PBE run on WMoO6 [P4/mmm], at 6 GPa finished: volume = 13.7 Å³ per atom
PET-OMat-S (machine-learned potential) run on Ag1 Ni1 [P-6m2, no. 187] (remark: without LO-TO splitting) finished: top optical phonon = 228 cm⁻¹
PBE run on B2 Fe1 Mn1 [Amm2, no. 38] finished: density of states within about 0.2 eV of the Fermi level = 0.542 states/eV per atom, mean Fermi velocity = 2.977 10⁵ m/s, spin polarisation near the Fermi level = -28.55 %, largest spin moment on one atom = 1.801 μB
r2SCAN+D3(BJ) run on Al1 B1 Sb2 [R3m, no. 160] finished: volume = 23.5 Å³ per atom
r²SCAN run on ordered InTe0.25S0.25Se0.5, sheet finished: computed smallest direct gap = 1.754 eV
PBE run on C5 Si3 [P-43m, no. 215] finished: energy of formation = 0.15 eV per atom
HSE06@PBE run on aluminium nitride (AlN), -0.75% biaxial strain in the (0001) plane finished: computed band gap = 5.77 eV [expt.: unstrained AlN (wurtzite, P63mc): band gap 6.2 eV (298 K)]
PET-OMAD-S (machine-learned potential) run on ordered Al0.25In0.75P0.5As0.5 [Pm, no. 6] finished: energy of formation = -0.27 eV per atom
PBEsol run on S4 Sn1 Ta1, sheet, +1.5% uniaxial strain in its plane, at right angles to a shortest lattice vector, other dimensions held finished: density of states within about 0.2 eV of the Fermi level = 0.418 states/eV per atom, energy relative to the unstrained cell = 1.820 meV/atom, uniaxial stress, positive in tension = 1.067 N/m
PBEsol run on ordered Ga0.75Al0.25P [R3m, no. 160], +4.5% shear strain between [1-100] and [11-20] finished: mean distance to the nearest neighbour = 2.341 Å, shortest distance from P to its first shell of neighbours = 2.339 Å, longest distance from P to its first shell of neighbours = 2.377 Å
PBE run on Fe4 Hf3 Ho6 P1 [P6_3/mmc, no. 194] finished: energy of formation = -0.12 eV per atom
PBE run on Bi1 Fe2 La1 O6 [R3, no. 146] finished: largest spin moment on one atom = 3.552 μB
PBEsol run on RhMnS4 [P21/c] finished: volume = 13.7 Å³ per atom
PBE run on Re1 S2 Se2 W1 [P3m1, no. 156] finished: density of states within about 0.2 eV of the Fermi level = 0.481 states/eV per atom
SevenNet-0 (machine-learned potential) run on HgSO4 [F-43m] finished: elastic constant C11 = 28.09 GPa, elastic constant C12 = 29.65 GPa, elastic constant C44 = -5.22 GPa
PBEsol run on Ag3Cu3Sn2 [Amm2], +1.6% biaxial strain in the (001) plane finished: longest distance from Ag to its first shell of neighbours = 3.004 Å, strain normal to the (001) plane = -2.175 %
PET-MAD-S 1.6+D3(BJ) (machine-learned potential) run on pyrochlore La2Ti2O7 [Fd-3m], +3% biaxial strain in the (110) plane finished: volume = 13.2 Å³ per atom [expt.: unstrained La2Ti2O7 (P21): volume 12.65 Å³/atom (diffraction)]
SevenNet-l3i5 (machine-learned potential) run on ordered In0.8Al0.2N [R3m, no. 160] finished: energy of formation = -0.16 eV per atom
PBEsol run on O4 Ta1 V1 [P-42_1m, no. 113], spins ferromagnetic finished: lattice constant a = 4.677 Å, lattice constant c = 5.951 Å, density = 7.548 g/cm³, mean distance to the nearest neighbour = 1.968 Å
rev-vdW-DF2 run on Cr3 O12 W1 [Pm, no. 6] finished: lattice constant a = 4.045 Å, lattice constant b = 3.522 Å, lattice constant c = 13.48 Å, density = 4.598 g/cm³, mean distance to the nearest neighbour = 1.687 Å, β of the conventional cell = 90.24 °
PBE run on Mg2CdCaS4 [Cm] finished: computed band gap = 2.34 eV
PBE run on tetragonal SrZrO3 [I4/mcm] finished: hole mass (harmonic mean over directions) = 2.304 m_e
r²SCAN run on ordered Si0.125Ge0.875 [P-43m, no. 215] finished: computed smallest direct gap = 0.408 eV
SevenNet-0 (machine-learned potential) run on lithium bisulfide (LiHS) [Pmc2_1, no. 26] finished: volume = 16.1 Å³ per atom [expt.: volume 15.81 Å³/atom (diffraction)]
WC run on B1 C1 Ti1 W1 [R3m, no. 160] finished: density of states within about 0.2 eV of the Fermi level = 0.370 states/eV per atom, mean Fermi velocity = 4.506 10⁵ m/s
HSE06@PBE run on ordered Mg0.25Zn0.75O [P3m1, no. 156], +1% biaxial strain in the (0001) plane finished: computed band gap = 2.87 eV [expt.: Mg0.25Zn0.75O (alloy, P63mc): band gap 3.83 eV (film, optical absorption)]
PBEsol+D3(BJ) run on wurtzite CdSe [P63mc], -0.5% uniaxial strain along [0001] (remark: without LO-TO splitting) finished: top optical phonon = 202 cm⁻¹
LAK run on Fe1 Mn2 Pd3 [Cmmm, no. 65], +1.8% shear strain between [100] and [001] finished: density of states within about 0.2 eV of the Fermi level = 0.472 states/eV per atom, spin polarisation near the Fermi level = -48.46 %, largest spin moment on one atom = 3.946 μB
PBE run on ordered Ga0.5Al0.5P [P3m1, no. 156], at 1 GPa finished: hole mass (harmonic mean over directions) = 0.321 m_e
PET-MAD-S 1.6 (machine-learned potential) run on Mo1 N2 Ti1 [P-6m2, no. 187] finished: energy of formation = -1.15 eV per atom
PET-OMAD-S+D3(BJ) (machine-learned potential) run on chalcopyrite cadmium silicon diphosphide, on the lattice of CdSiAs2 (remark: without LO-TO splitting) finished: top optical phonon = 409 cm⁻¹
SCAN run on hexagonal close-packed elemental rhodium, +0.8% uniaxial strain along [11-20] finished: density of states within about 0.2 eV of the Fermi level = 1.651 states/eV per atom